Experiment gives YCo (Cmcm) a = 4.106, b = 10.358, c = 3.906 Å (single-crystal and powder diffraction, on the paper's own axes). When CrB-type YCo [Cmcm] is calculated with r2SCAN, the density is 6.109 g/cm³, the mean distance to the nearest neighbour is 2.529 Å, the lattice constant a is 4.123 Å, the lattice constant b is 10.09 Å, the lattice constant c is 3.864 Å and the mean distance from the Co site to its 9 nearest neighbours is 2.787 Å.
We ran AM05 on hexagonal CsAlSi [P-6m2] (remark: without LO-TO splitting) and found that its top optical phonon is 428 cm-1.
When rhombohedral ordered ScGa$_{0.5}$Al$_{1.5}$ [R-3m] is calculated with LDA, the density of states within about 0.2 eV of the Fermi level is 0.589 states/eV per atom.
We ran PBEsol on tetragonal RuPt$_3$Cu$_2$Al$_6$ [I4mm] (remark: doubtful: the cell and its end members may not have kept one structure) and found that its energy of mixing from Ru2CuAl3 and Pt2CuAl3 in the P4/mmm structure is -13.34 meV/atom.